Simulation summary

Q: What does r2SCAN give for tetragonal AlNaSe$_4$Si (I$\bar{4}$)?
A: The formation energy per atom is -0.92 eV/atom.

Q: What does revTPSS give for A15 IrNb$_3$?
A: The density is 11.63 g/cm^3 and the density of states at the Fermi level is 0.68 per eV per atom.
When IrNb3 (Pm-3n) is measured, the density is 11.52 g/cm³.

Q: What does Boltzmann transport at a constant relaxation time (r²SCAN's bands fitted to HSE06's, with spin-orbit coupling) give for Heusler AlRu$_2$Ta (temperature: 300, bands: hse06, doping: 20)?
A: The thermopower at 300 K for hole doping of 10²⁰ cm⁻³ within the constant scattering time approximation is 88 μV K⁻¹, the p-type conductivity mass at 300 K and a doping level of 10²⁰ cm⁻³ is 0.33 m_e, the p-type N$_v$*K* at 300 K and a carrier density of 10²⁰ cm⁻³ is 2.9, the peak thermoelectric power factor (PF) for holes at 300 K with a constant relaxation time of 10 fs is 6.9 μW/(cm K²), the (S²σ)_max for hole doping along the highest-PF axis (CRTA, τ = 10 fs, T = 300 K) is 6.9 μW/(cm K²) and the peak σS² along the most favourable axis relative to σS² along the least favourable axis at equal p-type doping (300 K) is 1.0.

Task: estimate the r²SCAN+rVV10 result for the (210) surface plane of orthorhombic Cl$_2$Cs$_2$K$_2$PdTe$_2$ (Pbam) (remark: may be polar).
Answer: surface energy 0.35 J m⁻²

Task: estimate the HSEsol result for monoclinic magnesium mercury tin telluride Mg$_8$Hg$_3$SnTe$_{12}$ (Cm).
Answer: theoretical bandgap 0.84 eV

Task: estimate the HSE06 result for tetragonal AlO$_6$SiV (I$\bar{4}$2d).
Answer: theoretical direct band gap 3.25 eV

Task: estimate the r2SCAN result for triclinic S$_3$SeSi$_8$Zr$_{12}$ (P$\bar{1}$).
Answer: modulus of elasticity in shear 82 GPa and modulus of elasticity 204 GPa

Task: estimate the r2SCAN result for the (101) surface plane of monoclinic Zr$_5$Pd$_5$Cu$_2$Au$_8$ intermetallic (P2/c).
Answer: electron work function 4.55 eV

Task: estimate the r2SCAN result for triclinic platinum bismuth antimonide Pt$_4$Bi$_3$Sb$_5$ (P$\bar{1}$).
Answer: modulus of elasticity in shear 53 GPa and modulus of elasticity 136 GPa

Q: What does r2SCAN give for orthorhombic YCu$_6$Ga$_6$ intermetallic (Immm)?
A: The volume per atom is 14.3 Å³/atom.

Q: What does r2SCAN give for tetragonal SiTe$_4$Y$_4$ (I4/m)?
A: The formation energy per atom is -1.37 eV/atom.

Task: estimate the r2SCAN result for tetragonal ScNi$_3$ intermetallic (P$\bar{4}$m2).
Answer: modulus of elasticity in shear 77 GPa and modulus of elasticity 200 GPa

Task: estimate the PBEsol result for orthorhombic BaGaK$_2$N$_4$Ta (Pnna).
Answer: K$_0$ 57 GPa

Task: estimate the r2SCAN result for the (001) surface plane of tetragonal Ag$_{15}$Cd$_8$CuGe$_8$Se$_{32}$ (P$\bar{4}$) (remark: may be polar).
Answer: surface energy 0.72 J m⁻²

Task: estimate the HSE06 result for rhombohedral gallium niobium selenide GaNb$_4$Se$_8$ (R3m).
Answer: theoretical bandgap 0.76 eV
Measurements on GaNb4Se8 (cubic lacunar spinel (high-temperature phase), F-43m) find a band gap of 0.12 eV (single crystal, four-probe dc resistivity).

Q: What does HSE06 give for orthorhombic lithium nickel nitride LiNiN (Pmc2$_1$)?
A: The theoretical bandgap is 2.20 eV.

Q: What does r²SCAN+rVV10 give for triclinic H$_2$KS$_3$ (P1)?
A: The density is 1.73 g/cm^3, the energy relative to the most stable decomposition products is 38 meV per atom and the energy of cohesion is 2.94 eV/atom.

Task: estimate the PBEsol result for the (10-11) surface of Na2O2 (P-62m).
Answer: surface energy 0.63 J m⁻²

Q: What does r2SCAN give for the (110) surface plane of tetragonal niobium phosphide Nb$_5$P$_4$ (I4/m) (remark: on (110), next to Nb)?
A: The r2SCAN E$_{act}$ for surface dissociation of H$_2$ (gas-phase initial state) is 0.3 eV, the kinetic barrier to dissociation of surface-bound H$_2$ with the r2SCAN meta-GGA is 0.58 eV, the r²SCAN transition state energy for dissociative chemisorption of H$_2$ is 0.30 eV and the r²SCAN co-adsorption energy of adjacent H$_2$ fragments is 0.14 eV.

Task: estimate the r2SCAN result for tetragonal manganese cobalt aluminum arsenide Mn$_2$Co$_4$AlAs (I4$_1$/amd).
Answer: K$_0$ 204 GPa

Task: estimate the r2SCAN result for PaCo2Ga (Fm-3m).
Answer: density 10.99 g/cm^3, energy relative to the most stable decomposition products 111 meV per atom, energy of cohesion 4.91 eV/atom and density of states at the Fermi level 0.37 per eV per atom

Q: What does HSE06 give for triclinic magnesium nickel gallium oxide Mg$_9$Ni$_6$Ga$_4$O$_{21}$ (P$\bar{1}$)?
A: The volume per atom is 9.5 Å³/atom.

Task: estimate the r2SCAN result for LiBaAl3N4 (P-1).
Answer: modulus of elasticity in shear 98 GPa and modulus of elasticity 236 GPa

Q: What does the study of a defect (r²SCAN, against HSE06's band edges) give for P on S's site in Cu3TaTeSeS2 (Cm)?
A: The ΔH$_f$ of the defect at E$_F$ = E$_{VBM}$ + E$_g$/2 in its most favorable growth limit is 0.69 eV.

Task: estimate the DD-r²SCANH with spin-orbit coupling result for tetragonal F$_6$GaKNaTl (P4$_2$/mmc).
Answer: theoretical bandgap 8.20 eV

Task: estimate the r²SCAN+U result for triclinic Ba$_3$CdFe$_4$O$_{32}$S$_8$ (P1).
Answer: K$_0$ 34 GPa

Task: estimate the r2SCAN result for orthorhombic AlPSe$_4$SiZn$_2$ (C222).
Answer: modulus of elasticity in shear 33 GPa and modulus of elasticity 83 GPa

Q: What does LDA give for anti-CdI2-type dititanium oxide?
A: The volume per atom is 11.6 Å³/atom.

Q: What does r2SCAN give for rhombohedral B$_6$O$_{12}$U (R$\bar{3}$)?
A: The volume per atom is 11.5 Å³/atom.

Task: estimate the r2SCAN result for tetragonal BBa$_2$LuN$_2$O$_2$ (P4/mmm).
Answer: formation energy per atom -2.25 eV/atom

Task: estimate the HSE06 result for tetragonal CuLiO$_2$Se$_2$Sm$_2$ (P$\bar{4}$m2) (remark: 4f levels left out).
Answer: theoretical direct band gap 2.95 eV and theoretical band gap with SOC 2.88 eV

Task: estimate the r2SCAN result for the (001) surface plane of tetragonal barium niobium oxide Ba$_2$Nb$_7$O$_{10}$ (I4/mmm).
Answer: surface energy 0.62 J m⁻²